Calculated properties

PBE predicts that hexagonal Li2AsCl (P-6m2) (at 8 GPa) has a DOS near E_F (about ±0.2 eV) of 0.117 states/eV per atom.

LDA gives alpha-Ga4GeO8 an average volume per atom of 10.7 Å³/atom. Measurements on Ga4GeO8 (C2/m) find a volume of 10.84 Å³/atom (diffraction).

PET-OMat-S (machine-learned potential) predicts that orthorhombic Pb2Zr2Se3Te3 (Amm2) has a heat of formation of -0.74 eV/atom.

PW91 gives Li4AsH (I41/a) (-0.75% uniaxial strain along [001]) an electron band mass of 0.32 m₀.

PBE gives Sr2TiNbO6 (P4/mmm) (+0.8% biaxial strain in the (110) plane) a DOS near E_F (about ±0.2 eV) of 0.214 states/eV per atom.

PBEsol gives orthorhombic Ta2Se5 (Pmm2) (remark: doubtful: it includes the strain energy of another functional's geometry) a heat of formation of -0.31 eV/atom.

LDA predicts that elpasolite Cs2LiYCl6 (Fm-3m) has a frequency of the lowest Γ-point optical mode (negative values denote imaginary frequencies) of 47.29 cm⁻¹ and a mean high-frequency relative permittivity of 3.245.

LDA predicts that beta-bismuth(I) iodide (C2/m) has an average volume per atom of 37.7 Å³/atom. In experiments on it, the volume is 39.78 Å³/atom (diffraction).

PBE+U gives CrVO4-type PVO4 (Cmcm) a heat of formation of -2.71 eV/atom.

PBEsol gives orthorhombic WMo2Si6 (C222) (uniaxial strain ∥ [010]: -4.5%, transverse dimensions constant) a frequency of the lowest Γ-point optical mode (negative values denote imaginary frequencies) of 175.6 cm⁻¹.

PET-OMat-S (machine-learned potential) gives rhombohedral CoMnO3 (R-3) (+3% uniaxial strain parallel to [0001]) an average volume per atom of 10.3 Å³/atom.

PBE+D3 predicts that monoclinic ordered Ge0.5Si0.5O2 (C2) (-4.5% uniaxial strain parallel to [001]) has an average volume per atom of 14.5 Å³/atom.

PBE+D3(BJ) gives WSTe (P-6m2) (+1.2% biaxial strain in the (0001) plane) an ε_⊥ (normal to the (0001) plane) of -0.428 %.

PBE gives orthorhombic NbVO4 (Cmmm) a heat of formation of -2.51 eV/atom.

PBEsol gives tetragonal ZrCd2 (I4/mmm) (biaxially strained by -3% in the (001) plane) an average volume per atom of 20.1 Å³/atom.

PET-OMAD-S (machine-learned potential) predicts that cubic CuAl3 (Pm-3m) has an average volume per atom of 14.7 Å³/atom.

MS2 predicts that a sheet of WSeTe (+1% biaxial strain in its plane) (remark: doubtful) has a VBM depth below vacuum of 4.79 eV.

PBEsol predicts that orthorhombic HfMoNi (Imma) (biaxially strained by -1% in the (001) plane) has a longest Mo bond length in the first coordination shell of 2.574 Å and an ε_⊥ (normal to the (001) plane) of 1.143 %.

PBEsol gives tetragonal CoNiCu (I4mm) (biaxially strained by -2% in the (100) plane) a calculated band-gap energy of 0.00 eV.

PBEsol predicts that a nanosheet of moly disulfide has an average in-plane Young's modulus of the sheet of 134.0 N/m.

AM05 gives orthorhombic Co3Ni3Cd2N2 (Pmmm) a magnetic moment per atom of 0.30 μ_B/atom.

MACE-MPA-0 (machine-learned potential) gives MnFePtNi9 (P3m1) a heat of formation of -0.09 eV/atom.

PET-OMat-S (machine-learned potential) predicts that rhombohedral ScCdInO4 (R3m) (at 7.5 GPa) (remark: without LO-TO splitting) has a highest optical phonon frequency at Γ of 604 cm⁻¹.

PBE+D3(BJ) gives HfSe2 (Pa-3) a G_Hill of 33.26 GPa, an isotropic Young's modulus in the Voigt–Reuss–Hill (VRH) scheme of 89.13 GPa, an energy relative to the 1T phase of 292.7 meV atom⁻¹, a Voigt-Reuss-Hill Poisson ratio ν_VRH of 0.340, a longitudinal sound velocity v_l (polycrystalline) of 4.140 km/s and a polycrystalline shear wave velocity of 2.038 km/s.